B1 indium arsenide, under biaxial strain of -1% in the (001) plane by DFT-PBEsol (remark: without LO-TO splitting) -> top zone-centre optical mode 137 cm⁻¹ [measured: unstrained InAs (F-43m): highest zone-centre phonon = 217 cm⁻¹ (at room temperature, by Raman scattering)]